Within LDA, YInGa2Al2As6 (space group Cm) is found to have a calculated direct gap Eg,dir of 0.632 eV.

Measurements on unstrained InGaS3 (P61) find a band gap of 2.73 eV (imaging spectroscopic ellipsometry). the indium gallium sulfide InGaS₃ (space group R3c, No. 161) (+3% biaxial strain in the (0001) plane) was studied in PBE0, where its calculated direct gap Eg,dir equals 1.829 eV.

T2-MgAl₂C₂ (+1.2% biaxial strain in the (0001) plane) was studied in PBE, where its calculated direct gap Eg,dir equals 2.879 eV.

Experiment gives unstrained PbSnO3 (Fd-3m) a band gap of 2.8 eV (powder, UV-vis diffuse reflectance). the lead tin oxide PbSnO₃ (space group P4mm, No. 99) (on the lattice of PbTiO3) was studied in HSE06, where its calculated direct gap Eg,dir equals 4.007 eV.

AgAsO₂ (space group C2, No. 5) (+1% uniaxial strain along [001]) was studied in HSE06@PBE, where its calculated direct gap Eg,dir equals 3.885 eV.

the strontium iodide SrI₂ (space group Pnma, No. 62) was studied in PBEsol, where its calculated direct gap Eg,dir equals 3.570 eV.

the cesium lead iodide CsPbI₃ (space group I4/mcm, No. 140) was studied in GLLB-SC, where its calculated direct gap Eg,dir equals 2.401 eV.

Within PBEsol+D3(BJ), Ga₂AlPAs₂ (space group I-4m2, No. 119) is found to have a calculated direct gap Eg,dir of 1.488 eV.

Within r2SCAN, CsAu (space group Pm-3m) is found to have a calculated direct gap Eg,dir of 1.877 eV.

AlB₅N₆ (space group R32, No. 155) (+2% biaxial strain in the (0001) plane) was studied in PBE0@PBE, where its calculated direct gap Eg,dir equals 5.787 eV.

the hafnium titanium oxide HfTiO₄ (space group Pmc2₁, No. 26) (+1.5% biaxial strain in the (100) plane) was studied in PBEsol, where its calculated direct gap Eg,dir equals 3.039 eV.

Within HSE06@PBE, SnGeSeTe (space group Pm, No. 6) (+0.8% uniaxial strain along [010]) is found to have a calculated direct gap Eg,dir of 0.931 eV.

Within PBEsol, the yttrium gallium aluminum nitride Y₂Ga₃AlN₆ (space group Cm, No. 8) is found to have a calculated direct gap Eg,dir of 1.789 eV.

Within HSE06@PBE, the cadmium zinc tin oxide CdZnSn₂O₆ (space group R3, No. 146) is found to have a calculated direct gap Eg,dir of 3.019 eV.

Within GW (G0W0 from PBE), tetragonal PbTiO3 (space group P4mm) (+1.5% biaxial strain in the (100) plane, other dimensions held) is found to have a calculated direct gap Eg,dir of 3.943 eV.

Sb₂Ga₂PAs₃ (space group Pm, No. 6) was studied in PBEsol, where its calculated direct gap Eg,dir equals 0.790 eV.

the indium aluminum antimonide InAlSb₂ (space group R3m, No. 160) was studied in PBE0@PBE, where its calculated direct gap Eg,dir equals 1.401 eV.

Experimentally, WS2 (3R, R3m) at ambient pressure has a smallest direct gap of 2.06 eV (77 K, A exciton transition energy, exciton binding not added). Within GLLB-SC, 3R-WS2 (space group R3m) (at 1.5 GPa) is found to have a calculated direct gap Eg,dir of 2.270 eV.

Within PBE, Sr2Cl2BrI (space group R3m) is found to have a calculated direct gap Eg,dir of 4.240 eV.

Experiment gives TiO2 (anatase, I41/amd) at ambient pressure a smallest direct gap of 3.98 eV (experiment quoted from earlier work). fluorite TiO2 (space group Fm-3m) (at 7.5 GPa) was studied in HSE06, where its calculated direct gap Eg,dir equals 3.349 eV.

Within HSE06, a 2D sheet of tin selenide SnSe (on the lattice of PbSe) is found to have a calculated direct gap Eg,dir of 1.388 eV.

ZnSiN₂ (space group R3m, No. 160) was studied in WC+SOC, where its calculated direct gap Eg,dir equals 0.707 eV.

2H-WTe₂ was studied in LDA, where its calculated direct gap Eg,dir equals 1.109 eV.

Janus SnSSe (space group P3m1) was studied in r2SCAN+rVV10, where its calculated direct gap Eg,dir equals 1.756 eV.